CoSiGe (P4/mbm), 1:1 superlattice by SevenNet-l3i5 (machine-learned potential) => V/N 13.4 A^3/atom
M-type TaLuO$_{4}$ (C2/c) by PBEsol => V/N 11.7 A^3/atom [measured: TaLuO4 (P2/c): volume = 11.92 Å³/atom (diffraction)]
YPt2B2C (I4/mmm) by PBEsol => V/N 12.6 A^3/atom
CrHfZrSe (Pmma), 2:2 superlattice by HSE06 => V/N 19.4 A^3/atom
rhombohedral NbKO$_{3}$ (R3m) by MS0 => V/N 13.2 A^3/atom [measured: NbKO3 (P4mm): volume = 12.98 Å³/atom (diffraction)]
Ge2SSeSn2Te2 (Pm), periodic 1/1 multilayer by MACE-MPA-0 (machine-learned potential) => V/N 28.0 A^3/atom
NbIrSi (Pnma) by PET-OMat-S (machine-learned potential) => V/N 15.1 A^3/atom [measured: volume = 14.76 Å³/atom (diffraction)]
TaLaO$_{4}$ (Cmc2$_{1}$) by PBEsol => V/N 13.5 A^3/atom [measured: volume = 13.61 Å³/atom (diffraction)]
CuScSi (Pnma) by PET-OMat-S (machine-learned potential) => V/N 15.7 A^3/atom
AlGaN2 (R3m), 2 + 2 superlattice by PBEsol => V/N 10.9 A^3/atom
NiFeZrHf (Amm2) by SevenNet-0 (machine-learned potential) => V/N 16.3 A^3/atom
GaNiFe$_{2}$ inverse Heusler alloy by TPSS => V/N 11.5 A^3/atom [measured: GaNiFe2 (Fm-3m): volume = 12.07 Å³/atom (diffraction)]
NbGaBa$_{2}$O$_{6}$ (Fm$\bar{3}$m) by r2SCAN => V/N 13.1 A^3/atom
Ge$_{4}$SPoTe$_{2}$ (Fmm2) by PBEsol => V/N 25.6 A^3/atom
GaNiPdHf (F$\bar{4}$3m) by r2SCAN => V/N 15.0 A^3/atom
Co$_{3}$MoNb$_{2}$Ti$_{2}$ (P4/mmm), 4:4 superlattice by PET-OMat-S (machine-learned potential) => V/N 14.6 A^3/atom